First-principles data

Q: What does r2SCAN meta-GGA give for cinnabar-type mercury(II) telluride (pressurized to 1 GPa) (remark: without LO-TO splitting)?
A: The highest phonon wavenumber at q = 0 (without LO–TO splitting) is 172 cm^-1.
Experiment gives HgTe (zinc blende, F-43m) a highest zone-centre phonon of 116 cm⁻¹ (film, 1.5 K, resonant Raman scattering).

Q: What does PET-MAD-S 1.6 (machine-learned potential) give for hcp elemental iron (P6₃/mmc) (remark: without LO-TO splitting)?
A: The highest phonon wavenumber at q = 0 (without LO–TO splitting) is 300 cm^-1.

Q: What does PET-OMat-S (machine-learned potential) give for Pt3Cd3Ga2 (Pm) (remark: without LO-TO splitting)?
A: The highest phonon wavenumber at q = 0 (without LO–TO splitting) is 225 cm^-1.

Task: estimate the PBE+D4 result for cubic cadmium(II) selenide (F4̄3m) (+1.5% isotropic strain within the (111) plane) (remark: without LO-TO splitting).
Answer: highest phonon wavenumber at q = 0 (without LO–TO splitting) 165 cm^-1
Experiment gives unstrained CdSe (zincblende, F-43m) a zone-centre TO phonon of 169 cm⁻¹ (300 K).

Task: estimate the PET-MAD-S 1.6 (machine-learned potential) result for Na₂Au₄CdS₄ (Ibam) (remark: without LO-TO splitting).
Answer: highest phonon wavenumber at q = 0 (without LO–TO splitting) 359 cm^-1

Q: What does DFT (PBEsol) give for SnSi₅ (Imm2) (remark: without LO-TO splitting)?
A: The highest phonon wavenumber at q = 0 (without LO–TO splitting) is 497 cm^-1.

Task: estimate the r2SCAN meta-GGA result for ZrSiC₂ (P3m1) (+0.8% isotropic strain within the (0001) plane) (remark: without LO-TO splitting).
Answer: highest phonon wavenumber at q = 0 (without LO–TO splitting) 836 cm^-1

Q: What does r2SCAN meta-GGA give for Cs₂YAgF₆ (Fm3̄m) (+4.5% isotropic strain within the (110) plane) (remark: without LO-TO splitting)?
A: The highest phonon wavenumber at q = 0 (without LO–TO splitting) is 476 cm^-1.

Q: What does r2SCAN meta-GGA give for delafossite copper indium oxide (+1% isotropic strain within the (101̄0) plane) (remark: without LO-TO splitting)?
A: The highest phonon wavenumber at q = 0 (without LO–TO splitting) is 652 cm^-1.
Experimentally, unstrained CuInO2 (3-layer polytype, R-3m) has a highest zone-centre phonon of 678 cm⁻¹ (powder, Raman).

Q: What does DFT-LDA give for cubic disilver oxide (remark: without LO-TO splitting)?
A: The highest phonon wavenumber at q = 0 (without LO–TO splitting) is 597 cm^-1.
In experiments on Ag2O (Pn-3m), the highest zone-centre phonon is 540 cm⁻¹ (powder, 300 K, far-infrared absorption).

Q: What does DFT (PBEsol) give for ordered Zn₀.₅Cd₀.₅Ga₀.₅In₁.₅O₄ (R3m) (remark: without LO-TO splitting)?
A: The highest phonon wavenumber at q = 0 (without LO–TO splitting) is 634 cm^-1.

Q: What does SevenNet-0 (machine-learned potential) give for HgBe3S4 (P3m1) (remark: without LO-TO splitting)?
A: The highest phonon wavenumber at q = 0 (without LO–TO splitting) is 636 cm^-1.